At the r2SCAN meta-GGA level, rhombohedral Br3 Li1 Sr1 (space group R3c) shows a density ρ of 3.69 g/cm³, an E_compound − E_competing phases of 34 meV per atom and an energy of cohesion of 3.59 eV per atom.
According to r2SCAN+rVV10, monoclinic O13 S4 Sr1 (space group C2/c) (remark: without LO-TO splitting) has a top zone-centre optical mode of 1417 1/cm.
At the r2SCAN+rVV10 level, monoclinic Hf2 Ni1 S4 (space group Cm) shows a mean atomic volume of 19 Å3/atom.
According to r2SCAN meta-GGA, hexagonal As1 Na2 P1 Zn2 (space group P-6m2) has a total magnetic moment per atom of 0.0 μB per atom.
At the HSE06+D3 level, monoclinic potassamide (KNH2) (space group P2_1/m) shows a mean atomic volume of 12 Å3/atom. When it is measured, the volume is 13.86 Å³/atom (diffraction).
At the r2SCAN meta-GGA level, tetragonal Ca3 H4 Tl1 (space group P4/mmm) shows a heat of formation of -0.6 eV per atom.
According to r2SCAN meta-GGA, tetragonal strontium diazide (Sr(N3)2) (space group I4/mcm) has a total magnetic moment per atom of 0.0 μB per atom.
According to r2SCAN+rVV10, KGeAs (space group P3m1) has a density ρ of 3.86 g/cm³, an E_compound − E_competing phases of 37 meV per atom and an energy of cohesion of 3.07 eV per atom.
At the r2SCAN meta-GGA level, orthorhombic Ge1 Mg1 Pt1 (space group Pnma) shows a flat-surface absorptance averaged over the solar spectrum of 37 %, a localized surface plasmon resonance quality factor −ε1/ε2 at 633 nm of 0.48, a reflectivity at 633 nm of 59 %, a visible light transmittance of a film 10 nm thick of 32 % and a reflectance difference between polarizations at 633 nm of 4 points.
At the r2SCAN meta-GGA level, monoclinic O4 Th1 Ti1 (space group P2_1/c) shows an ion-clamped dielectric constant of 5.29, a lowest zone-center optical phonon frequency of 54 1/cm, a highest phonon frequency at Γ with the non-analytical term correction of 812 1/cm and an average polar-mode frequency ⟨ω⟩ of 175 1/cm.
According to r2SCAN meta-GGA, orthorhombic Na1 Ni1 P3 (space group Cmmm) (no spin) has a heat of formation of -0.3 eV per atom.
According to r2SCAN meta-GGA, SrRh2B2 (space group I4/mmm) has a density ρ of 6.53 g/cm³, an E_compound − E_competing phases of 32 meV per atom, an energy of cohesion of 5.63 eV per atom and a N(EF) of 0.13 per eV per atom.
According to r2SCAN+rVV10, harmonic, KBr2Cl (space group C2/m) has a min ω_opt(Γ) (r2SCAN, < 0 if imaginary) of 26 1/cm, an ω_max(Γ) (r2SCAN, no LO-TO splitting) of 246 1/cm, a min. cell-doubling phonon freq. (r2SCAN, imaginary as negative) of 16 1/cm, a wavenumber of the largest imaginary mode at the r²SCAN level (written as negative, 0 if absent) of 0 1/cm, an upper limit of the r2SCAN phonon spectrum of 257 1/cm and a phonon DOS centroid (r2SCAN) of 106 1/cm.
At the r2SCAN meta-GGA level, hexagonal Al2 B3 N1 O6 (space group P6_3mc) shows a frequency of the strongest IR mode between 770 and 1250 cm⁻¹ of 800 1/cm, a fraction of the full-spectrum IR intensity in the strongest line between 770 and 1250 cm⁻¹ of 21 %, an integrated molar absorption coefficient of the strongest IR line from 770 to 1250 cm⁻¹ of 2414 km/mol per formula unit and a total IR intensity per unit volume between 770 and 1250 cm⁻¹ of 61.53 km/mol per Å³.
According to r2SCAN, for one domain at 0 K, orthorhombic Li2 O4 Pb1 Si1 (space group Pmn2_1) has an absolute value of the piezoelectric charge constant d33 along the c axis of 5.1 pC/N.
According to r2SCAN meta-GGA, tetragonal Al2 Ba1 Si2 (space group I4/mmm) has a flat-surface absorptance averaged over the solar spectrum of 57 %, a localized surface plasmon resonance quality factor −ε1/ε2 at 555 nm of 0.00, a reflectivity at 555 nm of 47 %, a visible light transmittance of a film 10 nm thick of 25 %, a reflectance difference between polarizations at 555 nm of 4 points and an intermediate principal plasma energy normalized to the largest of 1.
According to HSE06 hybrid DFT, La2ZnO4 (space group I4/mmm) has a calculated Eg of 2.0 eV.
According to r2SCAN meta-GGA, LuNiSi2P (space group Cmmm) has a calculated Eg of 0.0 eV.
According to DFT (PBEsol), cubic Sr1 Tl7 (space group Fm-3m) has a mean atomic volume of 29 Å3/atom.
At the r2SCAN+rVV10 level, Ta4MoTe2 (space group I4/mmm) shows a density ρ of 12.38 g/cm³, an E_compound − E_competing phases of 62 meV per atom, an energy of cohesion of 6.55 eV per atom and a N(EF) of 0.45 per eV per atom.
According to r2SCAN meta-GGA, tetragonal lithium scandium oxide (LiScO2) (space group I4_1/amd) has a CBM effective mass of 0.75 m_e.
At the r2SCAN+rVV10 level, trigonal Ge1 H2 Si2 Sn1 (space group P3m1) shows a mean atomic volume of 19 Å3/atom.
At the r2SCAN+rVV10, for the best-conducting or the mean polarisation level, BiTaS2 (space group P-6m2) (wavelength: 633, thickness: 10) shows a ħω_p of the lowest plasmon (most conductive polarisation or polarisation average) of 20.14 eV.
At the r2SCAN meta-GGA level, SrCaPb (space group P63/mmc) shows a mean atomic volume of 34 Å3/atom. When SrCaPb (Pnma) is measured, the volume is 35.84 Å³/atom (diffraction).